Computed values

Within SevenNet-l3i5 (machine-learned potential), the neutral point defect V_As in ordered InP0.5As0.5 (P-4m2) (32-atom supercell, referenced to the pure elements) is found to have an E_f of 2.1 eV.
Within HSE06@PBE, a sheet of BiSbSeTe2 (Pm) (1 layer) is found to have a calculated smallest valence-to-conduction band gap at the same k-point of 1.246 eV.
arsenic pentafluoride (I4/m) was studied in PBE+D3, where its calculated bandgap energy equals 3.6 eV.
Within DFT-PBEsol, a neutral Cr vacancy (6-fold site) in a sheet of Cr3AlO4Cl4 (24-atom cell, from the pure elements) is found to have an E_f of 3.7 eV.
Within DFT (LDA), CaCu5-type LaCo5 (P6/mmm) is found to have a near-Fermi-level density of states (DOS, window half-width ≈ 0.4 eV) of 1.620 states/eV per atom, a DOS spin polarization near E_F of -58.36 % and a maximum site-projected spin moment of 1.371 μ_B. As measured, it has an ordered moment of 1.6 μB (for Co, 293 K, time-of-flight neutron powder diffraction).
A (0001) slab of beta-silicon nitride (P63/m) (5.9-Å-thick slab) was studied in PBE0@PBE, where its calculated bandgap energy equals 4.4 eV. In the lab, bulk Si3N4 (amorphous) shows a band gap of 5.0 eV (approximate value).
The (110) surface of Ni2MnIn (Fm-3m) (6.4 Å film) was studied in DFT (LDA), where its net spin moment equals 1.0 μB/atom.
The (100) surface of TiW (Cmmm) (11.0 Å film) was studied in DFT-PBE (remark: doubtful: it includes the strain energy of another functional's geometry), where its surface energy per unit area equals 2.6 J/m^2.
Within DFT-PBEsol, the (110) surface of ScVAl2 (Pmmm) (4.6 Å film) is found to have a surface energy per unit area of 1.5 J/m^2.
The point defect Mo_Zr in rocksalt zirconium nitride (Fm-3m) (sublattice concentration 1/16) was studied in DFT-r2SCAN, where its substitution energy E_sub equals 3.3 eV.
Within DFT-HSE06, a (110) slab of α-copper indium diselenide (6.1-Å-thick slab) is found to have an E_vac − E_CBM of 4.2 eV. In the lab, CuInSe2 (I-42d) shows an electron affinity of 4.58 eV.
Within DFT-PBE, tellurium trioxide (R-3c) is found to have an a-axis length of 5.049 Å and a c-axis lattice parameter of 13.23 Å. Experiment gives it a = 4.896, c = 13.022 Å (diffraction).